| compound | symmetry | system | functional | result | measured |
|---|---|---|---|---|---|
| monoclinic S3Ti | P2_1/m | - | r2SCANh | calculated minimum direct band gap 1.05 eV | band gap 1.3 eV |
| C14 HfMn2 | - | - | r2SCAN+D3 | ΔEf -0.2 eV per atom | formation enthalpy -61 kJ/mol, or -0.21 eV per atom (give or take 0.021, by direct synthesis calorimetry) |
| rhombohedral CrO6Sc3 | R-3 | - | HSE06+D3 | lattice parameter a 8.696 Å; c-axis length 10.129 Å | a = 8.82, c = 10.22 Å |
| rhombohedral H3InO3 | R-3 | r²SCAN-relaxed geometry | LC-ωPBE | calculated band-gap energy 10.2 eV | H3InO3 (cubic, Im-3): band gap 4.99 eV (powder, UV-vis diffuse reflectance) |